When GeTiO4 (Cmmm) (constrained to the GeSiO4 lattice) is calculated with GW (G₀W₀@PBE), the calculated Eg^dir is 3.391 eV.
We ran RPBE on HfZr2Si3C6 (P31m) (on the lattice of HfTi2Si3C6) and found that its calculated Eg^dir is 0.836 eV.
When Rb2CaZnF6 (P4/mmm) is calculated with DFT (LDA), the ΔHf is -3.37 eV/atom.
We ran r²SCAN+SOC on LiAuAsCl (Pmmn) and found that its calculated electronic band gap is 0.00 eV.
When SnSiO4 (Cmmm) (biaxially strained by +1% in the (001) plane) is calculated with PBE0@PBE, the calculated electronic band gap is 4.59 eV.
When monoclinic AlNbO4 is calculated with RPBE (remark: doubtful), the hole eff. mass (directional harmonic avg.) is 3.193 m_e.
We ran DFT-PBE on TiO2 (Fd-3m) and found that its G_Hill is 17.52 GPa, its VRH Young's modulus is 49.41 GPa, its isotropic Poisson ratio (VRH) is 0.410, its longitudinal wave velocity of the polycrystalline aggregate is 8.000 km/s, its S-wave velocity of the polycrystalline material is 3.125 km/s and its ΘD (elastic) is 362.4 K. Experimentally, TiO2 (P42/mnm) has a Young's modulus of 285.1 GPa (Hill average of measured elastic constants). Experimentally, TiO2 (phase not stated) has a shear modulus of 115 GPa and a Poisson's ratio of 0.28 (polycrystal, 298 K). Experimentally, TiO2 (rutile, P42/mnm) has a longitudinal speed of sound of 9.15 km/s (polycrystal) and a transverse speed of sound of 5.076 km/s (single crystal, 298 K, Hill average from single-crystal constants, Brillouin scattering). Experimentally, TiO2 (tetragonal) has a Debye temperature of 758 K (4 K).
We ran DFT-PBEsol on HfVO4 (Cmmm) (biaxially strained by -1.5% in the (001) plane) and found that its mean atomic volume is 10.8 Å3/atom.
We ran DFT (LDA) on an isolated sheet of GeSe (constrained to the GeS lattice) (remark: doubtful: the gap is so narrow that the bands may be inverted) and found that its electron effective mass m* is 0.08 m_e.
We ran DFT-PBEsol on orthorhombic Ag2SO4 (Fddd) (biaxially strained by -2% in the (100) plane) and found that its electron effective mass m* is 0.48 m_e.
When ScTaO4 (P21/c) (-3.6% biaxial strain in the (001) plane) is calculated with PET-OMat-S (machine-learned potential), the mean atomic volume is 11.6 Å3/atom.
We ran DFT-r2SCAN on Ge3Si3N8 (Pm) (biaxially strained by +0.8% in the (010) plane) and found that its electron effective mass m* is 0.36 m_e.
When Si3Ge5 (Cm) (+1% biaxial strain in the (001) plane) is calculated with DFT (LDA), the strain energy Es is 2.247 meV/atom and the mean biaxial stress (tension positive) is 1.697 GPa.
When Ti3AlC (Pm-3m) (at 4 GPa) is calculated with DFT-PBEsol, the mean atomic volume is 13.9 Å3/atom.
We ran PET-MAD-S 1.6 (machine-learned potential) on Cd3SeTe2 (P3m1) and found that its mean atomic volume is 33.1 Å3/atom.
We ran mBJ on InAl2F9 (P4/mmm) (at 6 GPa) and found that its hole eff. mass (directional harmonic avg.) is 3.495 m_e.
When PtS2 (P-3m1) (+1.6% [1-100] uniaxial strain, lateral dimensions fixed) is calculated with PBE+D3(BJ), the minimum optical phonon frequency ω_min at the Γ point (imaginary modes negative) is 286.9 cm-1.
We ran DFT-PBE on Zr5FeSb3 (P63/mcm) and found that its unit-cell edge length a is 8.649 angstrom and its c lattice constant is 5.795 angstrom.
When V2O3 (R-3m) is calculated with DFT-PBE, the mean atomic volume is 19.1 Å3/atom. Measurements on V2O3 (R-3c) find a volume of 9.88 Å³/atom (diffraction).
We ran DFT (LDA) on Pd and found that its density of states within about 0.2 eV of the Fermi energy is 2.085 states/eV per atom, its Fermi-surface average of vF is 3.062 10⁵ m/s, its directionally averaged bare plasma frequency is 7.656 eV and its orientation-averaged ρλ product is 3.965 10⁻¹⁶ Ω m². Experimentally, it has a plasma energy of 5.46 eV (Drude fit by eye to infrared optical constants).
We ran DFT-PBEsol on Ta6AlSiC4 (P-6m2) and found that its mean atomic volume is 12.9 Å3/atom.
When AgLiS (Cmcm) is calculated with MACE-MPA-0+D3(BJ) (machine-learned potential), the K0 is 30 GPa.
When rock-salt LiCl (biaxially strained by -2% in the (001) plane) is calculated with DFT-r2SCAN, the minimum optical phonon frequency ω_min at the Γ point (imaginary modes negative) is 147.3 cm-1, the orientationally averaged electronic relative permittivity εr,∞ is 2.858, the direction-averaged n(0) is 1.690 and the birefringence n∥ − n⊥ relative to the optic axis is 0.005. When unstrained LiCl (Fm-3m) is measured, the electronic permittivity is 2.8 (square of refractive index) and the refractive index is 1.662 (at 589.3 nm, immersion method).
When Cd6Te5Se (P31m) (biaxially strained by +0.8% in the (0001) plane) is calculated with SevenNet-l3i5 (machine-learned potential), the mean atomic volume is 35.7 Å3/atom.
We ran rev-vdW-DF2 on ScGe2SbTe5 (P3m1) (biaxially strained by -3% in the (0001) plane) (remark: doubtful: the gap is so narrow that the bands may be inverted) and found that its hole eff. mass (directional harmonic avg.) is 0.124 m_e.
When La2Au2MgSn (P3m1) is calculated with SCAN, the ΔHf is -0.90 eV/atom.
When MgB2H8 (P42nm) (biaxially strained by -0.5% in the (100) plane) is calculated with r²SCAN+D4, the hole eff. mass (directional harmonic avg.) is 2.055 m_e, the strain energy Es is 0.088 meV/atom and the mean biaxial stress (tension positive) is -0.152 GPa.
When Hf3Ti2Ga3 (P63/mcm) (biaxially strained by +1.2% in the (0001) plane) is calculated with DFT (LDA), the mean atomic volume is 17.3 Å3/atom.
When delta-WN (+3.6% axial strain in the [1-100] direction) is calculated with DFT-r2SCAN, the minimum optical phonon frequency ω_min at the Γ point (imaginary modes negative) is 430.0 cm-1.
When LiVF3 (R-3) (biaxially strained by +1% in the (0001) plane) is calculated with WC, the net magnetization is 0.00 Bohr magnetons per atom.
When ZnV2O6 (C2/m) (biaxially strained by +1.6% in the (100) plane) is calculated with SevenNet-0 (machine-learned potential), the strain energy Es is 3.819 meV/atom and the mean biaxial stress (tension positive) is 2.830 GPa.
We ran DFT-PBEsol on MnFe2Ni9 (P-3m1) (-0.75% biaxial strain in the (0001) plane) and found that its density of states within about 0.4 eV of the Fermi energy is 0.845 states/eV per atom, its spin polarization near EF is -32.87 %, its largest single-site spin moment (m_max) is 3.143 Bohr magnetons, its strain energy Es is 1.746 meV/atom and its mean biaxial stress (tension positive) is -3.647 GPa.